DFT results

compound & symmetry & case & theory & result & experiment \\
\hline
zinc-blende InP & F-43m & - & GLLB-SC & calculated min. direct gap 1.172 eV & band gap 1.35 eV (cubic (-43m)) \\
α-quartz silica & - & - & PBE+D3(BJ) & calculated min. direct gap 5.998 eV & SiO2 (P42/mnm): optical gap 8.75 eV (single crystal, 290 K, optical absorption threshold) \\
HfZrV2Si4 & Pmm2 & at 10 GPa & DFT-PBEsol & average DOS within approximately ±0.2 eV of the Fermi level 0.487 states/eV per atom & - \\
orthorhombic H2Mg2SiO5 & Imm2 & +2% biaxial strain in the (001) plane, other dimensions held & MACE-MPA-0+D3(BJ) (machine-learned potential) & energy difference ΔE with respect to the unstrained lattice 5.421 meV atom⁻¹; average of the two in-plane principal stresses (tension taken as positive) 3.562 GPa & - \\